Calculated properties

compound; space group; system; method; result; experiment
orthorhombic ordered Ga₀.₅Al₀.₅Cl₂; Pnna; -; G0W0@r2SCAN; bandgap calculated with G0W0 6.82 eV; -
rhombohedral ordered SrTe₀.₅S₀.₅; R3̄m; -; EOM-CCSD; "average optical absorption energy of the F center from EOM-CCSD 2.61 eV; photon energy hν of the lowest F-centre band component (EOM-CCSD) 2.134 eV; EOM-CCSD splitting of the F-centre absorption band 0.72 eV"; -
trigonal Ti₁₀GeSb₆; P3̄1m; -; r2SCAN meta-GGA; magnetic moment 0.00 μB per atom; -
cubic LiPt₃; Pm3̄m; (110) surface plane; r2SCAN meta-GGA; E_surf 1.85 J m⁻²; -
monoclinic Ca₃Pt₄Al₇; C2/m; -; r2SCAN meta-GGA; atomic volume 18.5 Å³/atom; -
L12 Ni₃Ge; -; -; r2SCAN meta-GGA; "Wulff shape elongation 1; particle flatness (Wulff model) 1; weighted surface energy of the Wulff shape 1.937 J m⁻²; formation energy E_f of 5 nm NPs -0.072 eV per atom; sphericity of the equilibrium crystal shape 0.93"; -
monoclinic Bi₃InTe₄; Pm; (001) surface plane; r2SCAN+rVV10; E_surf 0.15 J m⁻²; -
orthorhombic CaCrO₄·H₂O; Pbca; -; r2SCAN meta-GGA; bulk modulus B_0 55 GPa; -
orthorhombic YWC₂; Pnma; (102) surface plane; r2SCAN meta-GGA; E_surf 1.92 J m⁻²; -
triclinic Ge₁₅TaTe₈Se₈; P1; -; r2SCAN meta-GGA; "maximum local magnetic moment 1.27 Bohr magnetons; μ_0M 0.00 T; energy of the lowest non-ferromagnetic order relative to the ferromagnetic state -10 meV per magnetic atom"; -
ScAlN2; Pmc21; -; HSE06 hybrid DFT; calculated smallest direct band-gap energy E_g,dir 4.27 eV; -
orthorhombic YFe₆Ga₆; Immm; -; r2SCAN meta-GGA; "maximum local magnetic moment 2.47 Bohr magnetons; μ_0M 0.83 T; absolute spin polarisation at the Fermi level 46 %; energy of the lowest non-ferromagnetic order relative to the ferromagnetic state 8 meV per magnetic atom"; YFe6Ga6 (alloy, I4/mmm): ordered moment 1.68 μB (for Fe, 15 K, neutron powder diffraction), saturation moment per atom 0.6615 μB (magnetization)